Calculated properties

hexagonal niobium diboride
functional: revPBE+D3
formation enthalpy: -0.85 eV per atom
measured: formation enthalpy = -251.2 kJ/mol, or -0.8678 eV/atom (298 K)

γ-cuprous iodide
functional: r²SCAN0
formation enthalpy: -0.44 eV per atom
measured: formation enthalpy = -68 kJ/mol, or -0.352 eV/atom (cubic, 298 K)

CsIO$_3$ (caesium iodate) [R3m]
functional: vdW-DF3-opt2
formation enthalpy: -1.11 eV per atom
measured: CsIO3 (phase not stated): formation enthalpy = -526.3 kJ/mol (298 K)

GdScO$_3$ (gadolinium scandium oxide) [Pnma]
functional: rVV10
formation enthalpy: -3.74 eV per atom

AlB2-type lutetium diboride [P6/mmm]
functional: r²SCAN+D4
formation enthalpy: -0.80 eV per atom

Fe$_2$MnGa [Fm$\bar{3}$m]
functional: MS2
formation enthalpy: -0.16 eV per atom

KSb [P2$_1$/c]
functional: HSE06, corrected for spin-orbit coupling
formation enthalpy: -0.50 eV per atom
measured: formation enthalpy = -83 kJ/mol (298 K, thermochemical tables)

SrCd$_2$Sb$_2$ [P$\bar{3}$m1]
functional: MS2
formation enthalpy: -0.49 eV per atom

marcasite-type iron diselenide
functional: r²SCANh
formation enthalpy: -0.24 eV per atom
measured: formation enthalpy = -108.7 kJ/mol (powder, 298.15 K, assessed thermochemical data)

BaMnF$_4$ (barium manganese tetrafluoride) [Cmc2$_1$]
functional: PBE0
formation enthalpy: -3.50 eV per atom

Bi$_7$O$_5$F$_{11}$ [C2]
functional: SCAN
formation enthalpy: -2.07 eV per atom

B2 LaAg
functional: DFT (PBEsol)
formation enthalpy: -0.23 eV per atom

SrB$_4$O$_7$ (strontium tetraborate) [Pmn2$_1$]
functional: PBE0
formation enthalpy: -2.73 eV per atom
measured: formation enthalpy = -3332.6 kJ/mol (orthorhombic, 298 K)

CeRhIn$_5$ [P4/mmm]
functional: rVV10
formation enthalpy: -0.41 eV per atom

Heusler LiPd2Ge [Fm-3m]
functional: PBE0
formation enthalpy: -0.71 eV per atom

C15 RbBi$_2$
functional: r²SCAN+rVV10
formation enthalpy: -0.38 eV per atom